Calculated properties

formula & symmetry & system & theory & remark & highest-frequency Γ mode without LO–TO splitting [cm⁻¹] & experimental value \\
\hline
PbSnMg6NF & F-43m, #216 & - & PBEsol & without LO-TO splitting & 481 & - \\
BaPdS2O6 & C2/c & - & MACE-MPA-0 (machine-learned potential) & without LO-TO splitting & 941 & - \\
AlInNi2Pt2Ti2 & P-4m2, #115 & +1% [001] uniaxial strain & r2SCAN & without LO-TO splitting & 329 & - \\
Sn2GeSiAs4 & I-42m, #121 & - & PET-MAD-S 1.6 (machine-learned potential) & without LO-TO splitting & 338 & - \\
Nb2ZrCN2 & I4mm, #107 & - & PBEsol & without LO-TO splitting & 659 & - \\
InBNP & Pmc2_1, #26 & - & PET-OMAD-S (machine-learned potential) & without LO-TO splitting & 886 & - \\
NaGeAs & R3m, #160 & - & LDA & without LO-TO splitting & 274 & - \\
Si2MoVN4 & P3m1, #156 & - & PBEsol & without LO-TO splitting & 891 & - \\
Al3BP4 & Pmm2, #25 & - & PBEsol & without LO-TO splitting & 645 & - \\
InAsSSe3 & P1, #1 & - & PBEsol & without LO-TO splitting & 374 & - \\
TiAs2 & P6422 & - & PBEsol & without LO-TO splitting & 253 & - \\
GaIn2BSb2As2 & Pmm2, #25 & - & r2SCAN & without LO-TO splitting & 538 & - \\
yttrium indium sulfide (Y2In2S) & R-3m, #166 & +2% (0001) biaxial strain & r2SCAN & without LO-TO splitting & 307 & - \\
sodium thallium niobium oxide (Na2TlNbO4) & I-42m, #121 & -1% (001) biaxial strain & r2SCAN+D3(BJ) & without LO-TO splitting & 812 & - \\
indium gallium aluminum arsenide (InGa5Al2As8) & R3m, #160 & - & PET-OMAD-S (machine-learned potential) & without LO-TO splitting & 361 & - \\
CdKF2Br & P4/mmm, #123 & - & PET-MAD-S 1.6 (machine-learned potential) & without LO-TO splitting & 381 & - \\
1T-NbTe2 & - & -1.5% [1-100] uniaxial strain & HSE06+D3(BJ) & without LO-TO splitting & 285 & unstrained NbTe2 (monoclinic distorted 1T, C2/m): highest zone-centre phonon = 254.1 cm⁻¹ (Raman spectroscopy) \\
ordered HgSe0.8Te0.2 & R3m, #160 & under uniaxial strain of +2.4% in the [0001] direction, other dimensions fixed & SevenNet-0 (machine-learned potential) & without LO-TO splitting & 151 & - \\
indium aluminum telluride (InAlTe3) & C2/m, #12 & - & r2SCAN+D3(BJ) & without LO-TO splitting & 334 & - \\
ruthenium silicide (Ru2Si) & I4/mmm, #139 & same cell size and shape as Pt2Si & MACE-MPA-0 (machine-learned potential) & doubtful; without LO-TO splitting & 301 & - \\
potassium copper iridium hydride (K2CuIrH6) & P-3m1, #164 & +1% (0001) biaxial strain & HSE06 & without LO-TO splitting & 2005 & - \\
InSbSeTe2 & C2/m, #12 & +1% [010] uniaxial strain & MACE-MPA-0+D3(BJ) (machine-learned potential) & without LO-TO splitting & 168 & - \\
In4N3Sb & P3m1, #156 & same cell size and shape as In4N3As & PET-OMat-S (machine-learned potential) & without LO-TO splitting & 516 & - \\
barium lutetium selenide (BaLu2Se3) & P-3m1, #164 & - & optB88-vdW & without LO-TO splitting & 184 & - \\